Formula  Symmetry  Case  Method  Remark  Magnetic moment [μB per atom]  lab value
Co₂GaMn  P4/mmm, No. 123  P4/mmm order with 33% unlike pairs  SOGGA  doubtful: the result may owe much to the strain of another method's geometry  1.09  Co2GaMn (L21 full Heusler (Cu2MnAl type), Fm-3m): saturation moment per atom = 1.012 μB (magnetometry)